Simulation summary

| Compound | Symmetry | Case | Functional | Remark | Result | experiment |
|---|---|---|---|---|---|---|
| Bi1 O4 V1 | No. 65 | - | DFT-PBE | - | cell parameter a 7.041 Å; cell length b 7.132 Å; cell parameter along the c axis 3.139 Å; volumetric mass density 6.825 g/cm^3; average nearest-neighbor distance 1.961 Å | Bi1 O4 V1 (pucherite, Pbcn): density 6.57 g/cm³ |
| Ni3 O6 Se1 | No. 146 | - | PBE+U | not the ground state | calculated electronic band gap 0.8 eV | - |
| TaNbBi2 | Imm2 | - | DFT-PBE | - | atomic volume 23 Å^3/atom | - |
| Cd2 O6 Sn1 Ti1 | No. 146 | - | GLLB-SC | - | calculated minimum vertical band gap 4.381 eV | - |
| LaNiZn2 | Cmmm | +3.6% uniaxial strain along [010] | DFT-PBEsol | - | longest La–neighbour distance in the first coordination sphere 3.466 Å; average strain perpendicular to the loading direction -1.440 % | - |
| Ga3 Y1 | No. 221 | cell parameters taken from ScGa₃ | DFT-PBEsol | without LO-TO splitting | ω_max(Γ) 256 cm^-1 | - |
| Ba1 O6 Sr1 Ti2 | No. 123 | - | DFT-PBEsol | - | cell parameter a 3.935 Å; cell parameter along the c axis 7.866 Å; volumetric mass density 5.682 g/cm^3; average nearest-neighbor distance 2.119 Å; shortest bond length from Ti to its first coordination sphere 1.933 Å; longest Ti–neighbour distance in the first coordination sphere 2.000 Å | - |
| rock-salt KBr | Fm-3m | - | B3PW91 | - | calculated electronic band gap 6.2 eV | band gap 7.4 eV (rock salt, mostly low-temperature values) |
| ErYGaCd | F-43m | - | PET-OMat-S (machine-learned potential) | without LO-TO splitting | ω_max(Γ) 140 cm^-1 | - |
| CrCoSeTe | P3m1 | - | DFT-PBEsol | - | atomic volume 18 Å^3/atom | - |
| MnTe | Cmc21 | - | RPBE | - | maximum site-projected spin moment 4.064 μ_B | MnTe (NiAs type, P63/mmc): ordered moment 5 μB (for Mn) |
| Al1 P1 | No. 205 | cell parameters taken from AlAs | DFT-HSE06 | - | calculated electronic band gap 1.6 eV | unstrained Al1 P1 (F-43m): band gap 2.5 eV (0 K) |
| Ge1 Si2 | No. 119 | - | DFT-PBE | - | calculated minimum vertical band gap 0.625 eV | - |
| Ti3SiSe8 | C2/m | -1.6% biaxial strain in the (100) plane | GFN1-xTB (tight binding) | - | atomic volume 19 Å^3/atom | - |
| Cr1 Nb1 Se4 | - | ultrathin sheet, +1.2% equibiaxial in-plane strain | revPBE | - | net magnetization 0.5 Bohr magnetons per atom | - |
| O1 Ti1 | No. 221 | - | DFT-PBEsol | - | atomic volume 11 Å^3/atom | O1 Ti1 (Fm-3m): volume 9.11 Å³/atom (diffraction) |
| O2 Pb1 Se1 Ti1 | No. 99 | - | DFT-PBEsol | - | minimum optical phonon frequency ω_min at the Γ point (imaginary modes negative) 99.15 cm^-1 | - |
| SnSi3 | P-4m2 | - | DFT (LDA) | - | minimum optical phonon frequency ω_min at the Γ point (imaginary modes negative) 93.77 cm^-1 | - |
| zinc blende Sn₀.₅Ge₀.₅ | - | - | PET-OMat-S (machine-learned potential) | - | atomic volume 30 Å^3/atom | - |
| wurtzite GaP | P63mc | - | GFN1-xTB (tight binding) | - | bulk modulus 69 GPa | GaP (F-43m): bulk modulus 88.7 GPa |
| HfTaAlC | P63mc | - | DFT-PBEsol | - | calculated electronic band gap 0.0 eV | - |
| Al2 Co1 Ru1 | No. 225 | - | DFT-PBE | - | atomic volume 13 Å^3/atom | - |
| Hg1 S1 Te1 Zn1 | No. 156 | - | PET-OMAD-S+D3(BJ) (machine-learned potential) | without LO-TO splitting | ω_max(Γ) 274 cm^-1 | - |
| NaCr4AgO8 | Pmmn | - | DFT-r2SCAN | - | net magnetization 0.7 Bohr magnetons per atom | - |